First-principles data

VTe2 (space group P63mc), +2.25% biaxial strain in the (0001) plane, other dimensions held
functional: r²SCAN+rVV10
remark: doubtful
magnetic moment per atom: 0.4 μB/atom

cubic CrRh2S4 (space group No. 227)
functional: AM05
magnetic moment per atom: 0.0 μB/atom

tetragonal NpNi2Ge2 (space group No. 123), +1% uniaxial strain along [001]
functional: DFT-LDA
magnetic moment per atom: 0.0 μB/atom

tetragonal Mn2Co4SiGe (space group No. 123), +1% biaxial strain in the (001) plane
functional: r2SCAN meta-GGA
magnetic moment per atom: 1.3 μB/atom

tetragonal Y3CoZn2 (space group No. 123)
functional: DFT (PBEsol)
magnetic moment per atom: 0.1 μB/atom

rhombohedral Ni3Cu2 (space group No. 166)
functional: HSE06 hybrid DFT
magnetic moment per atom: 0.5 μB/atom

rhombohedral CoZrO3 (space group No. 148)
functional: HSE06 hybrid DFT
magnetic moment per atom: 0.6 μB/atom

monoclinic MnAu2 (space group No. 12), on the lattice of MnPd2
functional: r2SCAN meta-GGA
magnetic moment per atom: 0.0 μB/atom
experiment: unstrained MnAu2 (I4/mmm): saturation moment per atom = 1.16 μB (in a saturating field, field-induced ferromagnetic state, above 20 kOe)

tetragonal Cr8Co (space group No. 139), +4.5% biaxial strain in the (001) plane
functional: r2SCAN meta-GGA
remark: doubtful
magnetic moment per atom: 0.4 μB/atom

hexagonal FeCo3 (space group No. 194)
functional: DFT (PBEsol)
magnetic moment per atom: 1.8 μB/atom

CoAu2AgIn2 (space group R3m)
functional: r²SCAN+rVV10
magnetic moment per atom: 0.4 μB/atom

rhombohedral Na2OsCl6 (space group No. 148), -0.5% biaxial strain in the (0001) plane
functional: HSE06 hybrid DFT
magnetic moment per atom: 0.2 μB/atom

TiMn4In (space group F-43m)
functional: HSE06 hybrid DFT
remark: doubtful
magnetic moment per atom: 2.3 μB/atom

PuNTe (space group P4/nmm)
functional: HSE12
magnetic moment per atom: 1.2 μB/atom

tetragonal LiMnBi (space group No. 129), on the lattice of LiMnSb
functional: HSE06 hybrid DFT
magnetic moment per atom: 1.6 μB/atom

tetragonal Cs2Eu2AsSb (space group No. 99)
functional: HSE06 hybrid DFT
magnetic moment per atom: 2.3 μB/atom

tetragonal RbMnSb (space group No. 129)
functional: DFT-LDA
remark: not the ground state
magnetic moment per atom: 1.3 μB/atom

tetragonal Fe6Cu3PdNi2 (space group No. 123), -2.25% biaxial strain in the (001) plane, other dimensions held
functional: HISS
magnetic moment per atom: 1.7 μB/atom

monoclinic Pt2VS6 (space group No. 12), on the lattice of Pt2TaS6
functional: r²SCAN+rVV10
magnetic moment per atom: 0.1 μB/atom

tetragonal FePt3Ni12 (space group No. 123)
functional: EV93
magnetic moment per atom: 0.8 μB/atom

cubic VAu3 (space group No. 221)
functional: HSE06 hybrid DFT
magnetic moment per atom: 0.8 μB/atom

half-Heusler ErNiSb (space group F-43m), -1% biaxial strain in the (110) plane
functional: DFT (PBEsol)
magnetic moment per atom: 1.0 μB/atom

Zr2TiVS8 (space group P-3m1)
functional: rev-vdW-DF2
magnetic moment per atom: 0.1 μB/atom

Dy2BiO2 (space group I4/mmm), at 5 GPa
functional: EV93
magnetic moment per atom: 2.0 μB/atom

rhombohedral CoFe3 (space group No. 166)
functional: DFT (PBEsol)
magnetic moment per atom: 2.2 μB/atom
experiment: Fe0.75Co0.25 (alloy, Im-3m): saturation moment per atom = 2.45 μB (magnetization)

ZrVO4 (space group P2/c), spins ferromagnetic
functional: HLE17
magnetic moment per atom: 0.2 μB/atom

orthorhombic Fe3Pt4Ga (space group No. 47)
functional: HSE06 hybrid DFT
magnetic moment per atom: 1.4 μB/atom

tetragonal ScTi4In5 (space group No. 123)
functional: optB88-vdW
magnetic moment per atom: 0.0 μB/atom

ErAuCu4 (space group F-43m)
functional: r2SCAN meta-GGA
magnetic moment per atom: 0.5 μB/atom

orthorhombic Mn2C (space group No. 58)
functional: DFT (PBEsol)
magnetic moment per atom: 1.0 μB/atom

rhombohedral Mn3Sn2Se2 (space group No. 166), spins alternating (0001) planes
functional: DFT (PBEsol)
magnetic moment per atom: 0.0 μB/atom

orthorhombic Fe10Ga5Sn (space group No. 71)
functional: mBEEF
magnetic moment per atom: 1.6 μB/atom